| Formula | Space group | System | Theory | Result | observed |
|---|---|---|---|---|---|
| CaTaO<sub>2</sub>N (calcium tantalum oxynitride) | P2<sub>1</sub>2<sub>1</sub>2<sub>1</sub> | - | HSE06+D3 | calculated band gap 2.80 eV | CaTaO2N (Pnma): optical gap 2.4 eV (powder, diffuse reflectance onset) |
| high-pressure clinoenstatite (magnesium metasilicate) | C2/c | - | r2SCAN0 | net moment 0.00 μB/atom | - |
| HfSe3 | P21/m | - | r2SCAN+rVV10 | volume 23.6 Å³/atom | - |
| Cs2Cr7O16 | P-42m | - | r2SCAN meta-GGA | energy of formation -2.13 eV/atom | - |
| Na2TlIn3 | R-3m | - | r2SCAN meta-GGA | net moment 0.00 μB/atom | - |
| tolovkite (IrSbS) | P213 | - | vdW-DF3-opt2 | density 10.26 g/cm³; energy above competing phases -101 meV/atom | density 10.5 g/cm³ (tolovkite) |
| CrF<sub>2</sub> (chromium(II) fluoride) | P2<sub>1</sub>/c | - | r2SCAN+U fit to orders, mean field | mean-field Curie temperature by the fit to orders 47 K | - |
| Li<sub>2</sub>Y<sub>2</sub>CdTe<sub>5</sub> | P3m1 | - | HSE06 hybrid DFT | energy of formation -1.30 eV/atom | - |
| Sr<sub>2</sub>NbMoO<sub>6</sub> | P4/mbm | - | r2SCAN meta-GGA | energy of formation -2.90 eV/atom | - |
| Sr<sub>2</sub>MgIrO<sub>6</sub> | C2/m | - | HSE06 hybrid DFT | calculated band gap 1.54 eV | - |
| FeTcO<sub>4</sub> | C2/m | - | r2SCAN+U | shear modulus 91 GPa; Young's modulus 240 GPa | - |
| LiTaOF<sub>4</sub> | P4/n | - | r2SCAN+rVV10 | net moment 0.00 μB/atom | - |
| CsCdH<sub>3</sub> | Pm-3m | - | r2SCAN meta-GGA | energy of formation -0.06 eV/atom | - |
| CoS<sub>2</sub> (cobalt disulfide) | Pa-3 | j: 0.44, double counting: fixed, kelvin: 600 | PBEsol+DMFT at 600 K with J = 0.44 eV and a fixed double counting | magnetic ions' share of the states at the poorer edge of the gap by DMFT, taken as 0 if there is no gap or a wide band sets it 0.0 % | - |
| SCl<sub>4</sub> (sulfur tetrachloride) | C2/m | - | r2SCAN+D4 | energy of formation -0.27 eV/atom | - |
| orthorhombic AlCsTe₄Zn₂ | Ama2, orthorhombic | - | DFT (PBE) | net moment 0.00 μB/atom | - |
| Tl2HgBr4 | Pbam | - | r2SCAN+rVV10 | volume 32.9 Å³/atom | - |
| GdMgAlTe4 | I222 | - | r2SCAN meta-GGA | calculated band gap 1.30 eV | - |
| BaAl<sub>2</sub>Si<sub>4</sub> | Cmc2<sub>1</sub> | - | r2SCAN+D3 | energy of formation -0.22 eV/atom | - |
| K<sub>2</sub>TiF<sub>6</sub> (potassium fluorotitanate) | Fm-3m | - | HSE06 hybrid DFT | calculated band gap 7.29 eV | - |
| BaPb<sub>2</sub>Cl<sub>6</sub> | P-62c | - | r2SCAN+rVV10 | net moment 0.00 μB/atom | - |
| KMg2AlS4 | I-42m | - | HSEsol | calculated least direct gap 3.98 eV; density 2.23 g/cm³; energy above competing phases 109 meV/atom | - |
| Cl<sub>2</sub>·H<sub>2</sub>O | P2<sub>1</sub> | - | r2SCAN+D4 | energy of formation -0.68 eV/atom | - |
| BaNi3In4Ga | P6/mmm | - | r2SCAN meta-GGA | calculated band gap 0.00 eV | - |
| U4PuN5 | Cm | - | r2SCAN meta-GGA | net moment 0.00 μB/atom | - |
| VMn<sub>3</sub>Rh<sub>4</sub> | Im-3m | - | r2SCAN meta-GGA | energy of formation -0.44 eV/atom | - |
| MnBeP | Pnma | - | r2SCAN meta-GGA | density 4.41 g/cm³; energy above competing phases 167 meV/atom; cohesive energy 3.73 eV/atom; states at Fermi level 0.30 per eV per atom | - |
| SrFeGaO<sub>4</sub> | P2/m | - | r2SCAN+U+rVV10 | volume 12.8 Å³/atom | - |
| Pb<sub>3</sub>Zr<sub>2</sub>S<sub>3</sub> | P-6m2 | ISPIN = 1 | r2SCAN meta-GGA | energy of formation -1.09 eV/atom | - |
| Ba<sub>2</sub>CoPtO<sub>6</sub> | P-3m1 | double counting: following, kelvin: 600 | PBEsol+DMFT at 600 K | magnetic ions' share of the states at the poorer edge of that gap 28 % | - |
| BaCoO<sub>2</sub> | Cmce | - | r2SCAN meta-GGA | density 6.01 g/cm³; energy above competing phases 35 meV/atom; cohesive energy 5.09 eV/atom | - |
| defect chalcopyrite HgIn<sub>2</sub>Te<sub>4</sub> | - | - | r2SCAN+rVV10 | volume 35.1 Å³/atom | volume 33.81 Å³/atom (diffraction) |